Computed values

- Na3MoO4Cl (space group P4/nmm, #129): r²SCANh calculated band gap Eg 5.75 eV
- CeRh3 (space group Pm-3m): vdW-DF-cx lattice parameter along the a axis 4.009 Å [experimental value: a = 4.012 Å (Cu3Au type)]
- Cs2Ag2TiS4 (space group P4_2/mcm, #132), lattice parameters and atomic positions from r2SCAN+rVV10: HLE17 calculated smallest direct gap 1.97 eV
- UAs2 (space group P4/nmm): HSEsol (remark: in its own antiferromagnetic order) magnetic moment per atom 0.00 μB/atom
- antifluorite Na2S (space group Fm-3m): vdW-DF2 second-order elastic constant C33 54.1 GPa, second-order elastic constant C44 18.0 GPa, second-order elastic constant C66 18.0 GPa [experimental value: C44 21.3 GPa (antifluorite)]
- hcp Sc (space group P63/mmc): DFT-PBE aggregate shear modulus 32.0 GPa, effective isotropic Young modulus Y 80.4 GPa, ν (polycrystalline) 0.254, second-order elastic constant C11 101 GPa, second-order elastic constant C12 37.8 GPa, second-order elastic constant C13 28.1 GPa [experimental value: shear modulus 30.6 GPa (single crystal, Hill average of measured single-crystal constants), Young's modulus 75.2 GPa (298 K), Poisson's ratio 0.279 (hcp, α, 298 K), C11 95 GPa, C12 44.8 GPa (single crystal, 300 K), C13 29.4 GPa (295 K, measured values compiled by Hearmon)]
- CaCuP2O7 (space group P2_1/c, #14): PBE0 volume 12.0 Å³/atom [experimental value: volume 11.77 Å³/atom (diffraction)]
- Ba2YInTe5 (space group Cmc21): r²SCAN0 ΔEf -1.71 eV/atom
- Ba6SbB3S12 (space group P2_1/c, #14): r²SCAN-L volume 25.8 Å³/atom [experimental value: volume 25.59 Å³/atom (293 K, diffraction)]
- orthorhombic copper cadmium germanium sulfide: OFR2 calculated band gap Eg 0.57 eV [experimental value: band gap 2.04 eV (powder, external quantum efficiency edge)]
- δ-AuSn (space group P63/mmc): hybrid DFT (HSE06) ΔEf -0.13 eV/atom [experimental value: formation enthalpy -30.5 kJ/mol (hexagonal, 298 K)]
- BaTm2ZnO5 (space group Pnma, #62): r²SCAN0 (remark: 4f levels left out) calculated smallest direct gap 5.86 eV
- c-boron phosphide: BLYP second-order elastic constant C33 328 GPa, second-order elastic constant C44 178 GPa, second-order elastic constant C66 178 GPa [experimental value: C44 190 GPa (single crystal, picosecond interferometry at room temperature)]
- chromium(II) orthosilicate (space group Fddd, #70): optB86b-vdW spin magnetic moment μS on the chromium atom 2.61 μB
- iridium trisilicide (space group P6_3mc, #186): hybrid DFT (HSE06) volume 15.3 Å³/atom [experimental value: volume 13.57 Å³/atom (diffraction)]
- pyrochlore neodymium zirconate: B3LYP lattice parameter along the a axis 10.783 Å [experimental value: a = 10.66 Å (pyrochlore, single crystal, 6 K, neutron diffraction)]
- USi3 (space group Pm-3m): BEEF-vdW magnetic moment per atom 0.00 μB/atom
- strontium hydroxide (space group Pnma, #62): rVV10 lattice parameter along the a axis 9.903 Å, b 3.927 Å, unit-cell parameter c 6.063 Å
- sodium indate (space group R-3m, #166), structure from r2SCAN relaxation: G0W0 from r²SCAN calculated band gap Eg 4.26 eV [experimental value: band gap 3.9 eV (rhombohedral delafossite, powder, diffuse reflectance spectroscopy)]
- KV4O10 (space group Cmcm, #63): r²SCAN+rVV10 lattice parameter along the a axis 3.641 Å, b 11.464 Å, unit-cell parameter c 18.668 Å [experimental value: a = 3.678, b = 11.612, c = 18.633 Å (diffraction, on the paper's own axes)]
- Fe4O5 (space group Cmcm, #63): vdW-DF-cx volume 9.6 Å³/atom [experimental value: volume 9.94 Å³/atom (diffraction)]
- Ba2Cu3O4Cl2 (space group I4/mmm, #139): HSE06+D3 magnetic moment per atom 0.09 μB/atom
- cubanite (CuFe2S3): MS2 spin magnetic moment μS on the iron atom 3.14 μB [experimental value: ordered moment 3.2 μB (for Fe, roughly)]
- monoclinic zirconia: revPBE aggregate shear modulus 81.7 GPa, effective isotropic Young modulus Y 212 GPa, ν (polycrystalline) 0.300, second-order elastic constant C11 303 GPa, second-order elastic constant C12 139 GPa, second-order elastic constant C13 94.9 GPa [experimental value: shear modulus 97 GPa (baddeleyite), Young's modulus 240 GPa (monoclinic, ceramic), Poisson's ratio 0.3 (monoclinic, ceramic)]
- B2 YRh (space group Pm-3m): PET-MAD (a learned potential that was trained on r²SCAN), at its own relaxed structure and not DFT's volume 19.9 Å³/atom [experimental value: volume 19.77 Å³/atom (diffraction)]
- CuAl2O4 (space group Fd-3m): RPBE spin magnetic moment μS on the copper atom 0.62 μB
- rhombohedral silver tantalate (space group R3c, #161), structure from r2SCAN relaxation: mTASK calculated band gap Eg 2.86 eV
- LaNi12B6 (space group Cmc2_1, #36): r²SCAN0 magnetic moment per atom 0.04 μB/atom
- rocksalt rubidium fluoride: revPBE+D3 zone-center TO phonon frequency 136 cm⁻¹ [experimental value: zone-centre TO phonon 154 cm⁻¹ (table mostly at 300 K)]
- lithium metagermanate (space group Cmc2_1, #36): PET-MAD, harmonic, on a structure that the potential relaxed and DFT didn't (remark: without LO-TO splitting) highest phonon wavenumber at q = 0 (without LO–TO splitting) 799 cm⁻¹
- Rh (space group Fm-3m): OFR2 lattice parameter along the a axis 3.786 Å [experimental value: a = 3.804 Å (fcc, 298 K)]
- antifluorite magnesium silicide: PET-OMAD, Reuss's bound at 300 K, on a structure that the potential relaxed and DFT didn't bulk modulus B0 52 GPa [experimental value: bulk modulus 55 GPa (Voigt average from measured stiffnesses)]